Calculated properties

Pd5Cu2Ge (space group Pbam), (031) surface | DFT-r2SCAN | E_surf 1.56 J/m2
InHf3S6 (space group R-3, rhombohedral) | r2SCAN+rVV10 | formation energy -1.57 eV atom⁻¹
NiCuZn2Sb (space group P3m1, trigonal) | r2SCAN+rVV10 | net spin moment 0.00 Bohr magnetons per atom
LiZn2AlS4 (space group Pmn21, orthorhombic) | DFT-HSE06 | formation energy -1.20 eV atom⁻¹
KLiCuPO4 (space group P1, triclinic) | DFT-HSE06 | volume per atom 13.8 Å³/atom
Cu2Mo4O13 (space group P-1, triclinic), (010)-oriented surface | DFT-r2SCAN | VBM depth below vacuum 6.62 eV
Ti6C5Sb (space group R3m, rhombohedral) | DFT-r2SCAN (remark: metallic, and in good metals electrons carry most of the heat) | average sound velocity vm 5.51 km s⁻¹ | maximum speed of sound in any direction 8.68 km s⁻¹ | lowest elastic wave velocity along any direction 4.65 km s⁻¹ | characteristic acoustic impedance of the polycrystalline material 46.6 MRayl | minimum lattice thermal conductivity at 300 K (Cahill model) 1.46 W m⁻¹ K⁻¹
Hf3Te2 (space group I4/mmm, tetragonal) | DFT-r2SCAN | mass per unit volume 10.20 g/cc | energy above the convex hull of competing phases -41 meV per atom | cohesive energy Ec 5.42 eV atom⁻¹ | density of states at the Fermi level 0.37 per eV per atom
LiTa3Ru4 (space group I4/mmm, tetragonal), (114)-oriented surface | DFT-r2SCAN | E_surf 2.74 J/m2
ordered AlSb0.25As0.75 (space group P-43m, cubic) | r2SCANh | calculated direct band gap 1.53 eV | mass per unit volume 3.88 g/cc | energy above the convex hull of competing phases 33 meV per atom
ThIr2As (space group Cmcm, orthorhombic) | DFT-r2SCAN | bulk elastic modulus 185 GPa
Zr3H5 (space group C2/m), (010) surface | DFT-r2SCAN | electron work function 2.82 eV
Bi2O3 (space group P-421c) | DFT-r2SCAN | bulk elastic modulus 35 GPa; vs experimental value: bulk modulus = 38 GPa (powder, synchrotron X-ray diffraction in a diamond anvil cell)
ZnTa27WSi8N40 (space group R3m, rhombohedral) | DFT-r2SCAN | formation energy -1.24 eV atom⁻¹
chalcopyrite silver aluminum selenide | r2SCAN+rVV10 | net spin moment 0.00 Bohr magnetons per atom
Zr5Al13Ge2 (space group C2/m, monoclinic), (31-1)-oriented surface | DFT-r2SCAN | E_surf 1.66 J/m2
In8Ga3N11 (space group Cmc21, orthorhombic) | a fit to the RPA's screening (on r2SCAN's bands) | screening wave vector 1.31 Å⁻¹
Ba2AlNbO6 (space group Fm-3m) | DFT-r2SCAN | modulus of rigidity (G) 105 GPa | Young's modulus (Y) 262 GPa
RhPt2Cu (space group R-3m) | DFT-r2SCAN | modulus of rigidity (G) 90 GPa | Young's modulus (Y) 241 GPa
2H-tantalum disulfide (space group P63/mmc, hexagonal), NM calculation | r2SCAN+rVV10 | mass per unit volume 6.88 g/cc | cohesive energy Ec 6.03 eV atom⁻¹ | density of states at the Fermi level 0.782 per eV per atom; vs experimental value: TaS2 (hexagonal, P63/mmc): density = 6.86 g/cm³; TaS2 (phase not stated): cohesive energy = 5.87 eV per atom
magnesium orthogermanate (space group Imma, orthorhombic) | DFT-HSE06 | volume per atom 10.3 Å³/atom; vs experimental value: Mg2GeO4 (Fd-3m): volume = 10.01 Å³/atom (diffraction)
dinickel boride (space group Cmce, orthorhombic) | DFT-r2SCAN | formation energy -0.23 eV atom⁻¹; vs experimental value: Ni2B (tetragonal, I4/mcm): formation enthalpy = -63.8 kJ/mol (298 K)
ZrOs2Si2 (space group Pbca, orthorhombic) | DFT-r2SCAN | volume per atom 15.1 Å³/atom
ordered Rb0.5K0.5Ti2W5Bi (space group P4/nmm, tetragonal) | r2SCAN+rVV10 | volume per atom 21.0 Å³/atom